DFT results

DFT (r2SCAN) gives orthorhombic copper niobate a mean atomic volume of 11.3 A^3/atom. In experiments on CuNb2O6 (Pbcn), the volume is 11.26 Å³/atom (diffraction).
r2SCAN+rVV10 predicts that Mn3PtO4(OH)8 (space group P-1) has a mean atomic volume of 7.8 A^3/atom.
DFT (r2SCAN) gives CdPoO3 (space group R3c) a mean atomic volume of 15.0 A^3/atom.
hybrid DFT (HSE06) predicts that TiO2 (space group Pbcn) has a ΔHf of -3.17 eV per atom. In the lab, TiO2 (phase not stated) shows a formation enthalpy of -944.7 kJ/mol (298 K).
r2SCAN+rVV10 predicts that NiAs-type beryllium telluride (space group P6_3/mmc) has a computed band-gap energy of 0.00 eV. In experiments on BeTe (zinc blende, F-43m), the band gap is 2.8 eV (300 K, indirect, optical reflection).
DFT (r2SCAN) predicts that the SnNi3 (0001) surface (space group P6_3/mmc) (nonmagnetic calculation) has a work function Φ of 4.78 eV.
DFT (r2SCAN) gives the Ir2Os (310) surface (space group Cmcm) a work function Φ of 5.36 eV.
DFT (r2SCAN) gives ThY5O9 (space group C2/m) a bulk elastic modulus of 155 GPa.
r2SCAN+rVV10 predicts that VTe2 (space group P-3m1) has a ΔHf of -0.44 eV per atom.
a fit to the RPA's screening (on r2SCAN's bands) gives LiMgGeO5B (space group Pbam) a screening wavenumber of 1.47 Å⁻¹.
r2SCAN+rVV10 predicts that In13Ge2B2As15S64 (space group P1) has a ΔHf of -0.28 eV per atom.
DFT (r2SCAN) gives a neutral La vacancy (V_La) in Pt2LaSi2 (space group P4/nmm) a total magnetic moment difference (cell with one vacancy minus perfect cell) of 0.00 μB.
DFT (r2SCAN) predicts that ordered CdTe0.75S0.25 (space group I-42m) has a mean atomic volume of 32.5 A^3/atom.
r2SCAN+U predicts that Ti2CrO5 (space group P-1) has a bulk elastic modulus of 204 GPa.
r2SCAN+rVV10 predicts that Mo6K2Se3S3 (space group P-6) has a magnetic moment per atom of 0.00 Bohr magnetons per atom.
DFT (r2SCAN) predicts that the Bi12Ir4Ba (310) surface (space group Im-3) has a work function Φ of 4.17 eV.
DFT (r2SCAN) gives TiZr2N3 (space group I4/mmm) a calculated density of 6.65 g/cm^3, an E_compound − E_competing phases of 64 meV atom⁻¹, a cohesive energy per atom of 6.96 eV per atom and a total DOS at the Fermi energy of 0.38 per eV per atom.
DFT (r2SCAN) predicts that ZnMn2N (space group Cmcm) has a bulk elastic modulus of 105 GPa.
DFT (r2SCAN) predicts that BiTi2N (space group Pmmn) has a mean atomic volume of 17.4 A^3/atom.
r2SCAN+rVV10 gives NbNF (space group P4/mmm) a magnetic moment per atom of 0.00 Bohr magnetons per atom.
DFT (r2SCAN) gives V7N9 (space group P6_3/mcm) (nonmagnetic calculation) a ΔHf of -0.99 eV per atom.
r2SCAN+rVV10 gives Ca3GeSe2S2 (space group P2_1) an E_compound − E_competing phases of 42 meV atom⁻¹.
DFT (r2SCAN) predicts that In2Ni2Mn (space group P-3m1) has a ΔHf of -0.18 eV per atom.
r2SCAN+rVV10 predicts that Nb4YSe8 (space group P6_3/mmc) (remark: the magnetic order is undecided) has a maximum local magnetic moment of 0.10 μB, a magnetization of 0.02 T, an unsigned degree of spin polarisation at EF of 22 % and a FM stabilisation energy against the most favourable competing order of 2 meV per magnetic atom.